* MnSi3Ta4 (I4/mcm): r²SCAN bulk modulus K 203 GPa
* PdAgAuIn (I-4m2): r²SCAN nearest-neighbour bond length d(Ag–Au) 2.87 Å, nearest-neighbour bond length d(Pd–Ag) 2.87 Å, nearest-neighbour bond length d(Pd–In) 2.87 Å
* C10H14MnN4O8 (P-1): r2SCAN+rVV10 shifted to the HSE06 gap real part of the refractive index at 589 nm with the electric field 39° off the b axis 1.48, refractive index at 589 nm for light polarized at 40° to a 1.80, principal index of refraction at λ = 589 nm with vibration direction 39° from c 1.84
* B-O5V2 (C2/c): GW (G₀W₀@r2SCAN) calculated minimum direct band gap 2.65 eV, spectral weight of the quasiparticle peak at the VBM 0.70, quasiparticle renormalization factor Z at the CBM 0.71; vs experiment: O5V2 (Pmmn): smallest direct gap 2.3 eV (powder, diffuse reflectance)